Crystal & Space group & System & Theory & Volume [Å³/atom] & observed \\
\hline
Pt & Fm-3m & - & DFT-PBE & 15.6 & volume = 15.09 Å³/atom (diffraction) \\
ZnCo3C & Pm-3m & - & DFT-PBEsol & 10.0 & - \\
ordered Sn₀.₈₇₅Si₀.₁₂₅ & No. 215 & - & PET-OMAD-S (machine-learned potential) & 32.7 & - \\
ordered CsGeCl₁.₅Br₁.₅ & No. 8 & pressure: 1 GPa & DFT-PBE & 32.9 & - \\